## HfTiSi2 (Pmn21), (100) surface, 5.5 Å film
PBEsol results
work function: 4.01 eV

## hcp Ni (P63/mmc), (11-20) surface, 7.5 Å film
PBEsol results
work function: 4.57 eV
experiment: Ni (Fm-3m): work function 5.01 eV (outgassed surface, photoelectric threshold)

## Mn2Cu3 (C2/m), (100) surface, 3.7 Å film
PBE results
work function: 3.83 eV

## CoCdAs (1 0 0) (P4/nmm, no. 129), 6.0 Å slab
PBEsol results
work function: 4.54 eV

## HfZrSi2, (010) film, about 11 Å thick (on the ordered crystal's own axes), with Ta for the outermost Zr
r2SCAN results
work function: 4.47 eV

## Au2InGa2, (0001) film, about 13 Å thick (on the ordered crystal's own axes), with Sn for the outermost Ga
LDA results
work function: 4.37 eV

## TiNbSi2 (1 0 0) (Immm, no. 71), 3.6 Å slab
PBEsol results
work function: 3.34 eV

## WMoO6 (Amm2), sheet, 3 layers
PBE results
remark: doubtful
work function: 8.73 eV

## rock-salt AlAs (0 0 1), 10.5 Å slab
MS2 results
work function: 4.88 eV

## Ti2ZrCN2 (I4mm), (110) surface, 4.4 Å film
LDA results
work function: 3.15 eV

## TaW, (100) film, ca. 11 Å thick
PBE results
work function: 4.05 eV

## NbS2, neutral vacancy on the S sublattice in a sheet, 36-atom supercell
PBEsol results
work function: 5.88 eV

## MnFe2Ni3 (1 1 0) (Pmmm, no. 47), 8.1 Å slab
PBEsol results
work function: 4.92 eV

## Ru (Fm-3m), (111) surface, 8.7 Å film
PBE results
work function: 4.93 eV
experiment: Ru (P63/mmc): work function 4.6 eV (metallic Ru on electrode surface)

## MnPt3, (111) film, thickness ~9 Å, Nb replacing the outermost Mn atoms
PBEsol results
work function: 5.47 eV

## TaP (11-20) (P-6m2, no. 187), 10.0 Å slab
LDA results
work function: 4.43 eV

## ordered Ge0.5Si0.5C (11-20) (R3m, no. 160), 7.9 Å slab
PBEsol results
work function: 4.70 eV

## Ru2Cu3Al5 (1 1 0) (C2/m, no. 12), 11.9 Å slab
r2SCAN results
work function: 4.56 eV

## MgMnGe, (001) film, thickness ~13 Å, Cd replacing the outermost Mg atoms
r2SCAN results
remark: doubtful
work function: 4.07 eV

## delta-HfN (0 0 1), 6.8 Å slab
PBEsol results
work function: 2.33 eV
experiment: HfN (Fm-3m): work function 3.7 eV

## NiAl (11-20) (R-3m, no. 166), 5.5 Å slab
LDA results
work function: 4.37 eV
experiment: NiAl (CsCl structure (B2), Pm-3m): work function 4.81 eV ((110) face, photoemission low-energy cutoff)

## BaCoFeAs2 (1 0 0) (I-4m2, no. 119), 7.7 Å slab
PBEsol results
remark: doubtful
work function: 3.50 eV

## Pb2SnSe2Te (1 0 0) (Imm2, no. 44), 6.5 Å slab
PBEsol results
remark: doubtful
work function: 4.31 eV

## W5Mo (0 1 0) (Cmmm, no. 65), 8.9 Å slab
optB88-vdW results
work function: 5.05 eV

## CsCuCl2Br (1 0 0) (Cmcm, no. 63), 7.2 Å slab
PBE results
work function: 5.44 eV

## β-WSi2 (0001), 4.4 Å slab
MS2 results
work function: 4.45 eV
experiment: WSi2 (I4/mmm): work function 4.7 eV (approximate mid-value of reported values)

## TiSnS4 (C2/m, no. 12), sheet, number of layers: 3
optB86b-vdW results
remark: doubtful
work function: 6.47 eV

## NbW3Te2S2Se4, sheet
LDA results
work function: 5.48 eV

## ordered Cd0.5Zn0.5O (0 1 0) (Pmn21, no. 31), 12.2 Å slab
LDA results
work function: 5.85 eV

## Zr2GeSi3 (C2/m), (001) surface, 7.4 Å film
PBE results
work function: 4.23 eV

## Bi3SbSe3Te3, Sn dopant on a Bi site (site 1 of 3) in a sheet, 1-in-6 replacement
PBEsol results
remark: doubtful
work function: 5.35 eV

## FeB-type TiSi (Pnma), (100) surface, 6.5 Å film
PBE results
remark: doubtful
work function: 2.97 eV